PBEsol run on SnGeO4 (space group Pmn21), +2% uniaxial strain along [100] finished: average volume per atom = 11 Å³/atom
PBEsol run on yttrium scandium indium nitride (YScInN₃) (space group P3m1, #156) finished: average volume per atom = 13 Å³/atom
PBEsol run on Hf₂Ag intermetallic (space group I4/mmm, #139), at 3 GPa finished: average volume per atom = 19 Å³/atom
PBE run on ZrSiTe (space group P4/nmm) finished: average volume per atom = 23 Å³/atom [measured: volume 21.58 Å³/atom (diffraction)]
revTPSS run on rock-salt SnSb finished: average volume per atom = 28 Å³/atom [measured: volume 28.79 Å³/atom (diffraction)]
optB88-vdW run on K4Li2AsP (space group Amm2) finished: average volume per atom = 29 Å³/atom
PBEsol run on strontium tungsten oxide (Sr₃WO₆) (space group R3̄, #148) finished: average volume per atom = 16 Å³/atom
LDA run on A15 Mo3Al (space group Pm-3n) finished: average volume per atom = 15 Å³/atom
PET-OMat-S (machine-learned potential) run on ZrSi₇C₈ (space group P3m1, #156) finished: average volume per atom = 11 Å³/atom
PET-MAD-S 1.6 (machine-learned potential) run on brookite (TiO₂), +0.8% isotropic strain within the (010) plane finished: average volume per atom = 11 Å³/atom [measured: unstrained TiO2 (Pbca): volume 10.72 Å³/atom (diffraction)]
PBE+U run on Cs₂CoSe₂O₆ (space group C2/m, #12) finished: average volume per atom = 18 Å³/atom
PBE run on indium scandium nitride (InSc₂N₃) (space group P3̄m1, #164) finished: average volume per atom = 12 Å³/atom